Formula	Symmetry	System	Method	Remark	Calculated min. direct gap [eV]	experimental value
Ba2ScTaO6	P4/mmm	-3.6% biaxial strain in the (001) plane, other dimensions held	HSE06+D3(BJ)-ATM	-	2.554	unstrained Ba2ScTaO6 (Fm-3m): band gap = 4.66 eV (powder, diffuse reflectance)
zinc-blende MgSe	-	-	GW (G₀W₀@PBEsol)	-	4.054	band gap = 4.0 eV (zincblende)
hexagonal intermetallic MoSn2	P6222	biaxial ε∥ = +0.8%, (0001) plane	HSE06 hybrid DFT	doubtful: the step to a band edge, which was taken from another method's bands, may not hold here	0.790	-
trigonal magnesium zinc oxide MgZn2O3	P3m1	P3m1 ordered phase, 17% dissimilar pairs	PBE0@PBE	-	3.753	MgZn2O3 (alloy, P63mc): band gap = 3.99 eV (film, optical transmission)
wurtzite AlAs	P63mc	keeping the GaAs lattice	GGA-PBEsol	-	1.757	unstrained AlAs (zinc blende, F-43m): smallest direct gap = 3.03 eV (300 K)
RbAgI2	P-3m1	at 4 GPa	HSE06 hybrid DFT	-	3.773	-
rhombohedral Pb3AsPO8	R3m	under an applied pressure of 4 GPa	PBE0@PBE	-	5.340	-
tetragonal cadmium tin oxide CdSnO2	I4mm	-	r2SCAN meta-GGA	-	1.132	-
Na3GaO3	C2/m	-	HSE06@PBE	-	4.192	-
In3Al2As2Sb3	Imm2	-3% uniaxial strain along [001]	GGA-PBEsol	doubtful: the gap is so narrow that the bands may be crossed or inverted	0.028	-
monoclinic lutetium gallium oxide LuGaO3	C2/m	-	HSE06@PBE	-	4.907	-
Na4SrSe2F2	P4/mmm	on the lattice of Na4SrTe2F2	HSE06@PBE	-	2.416	-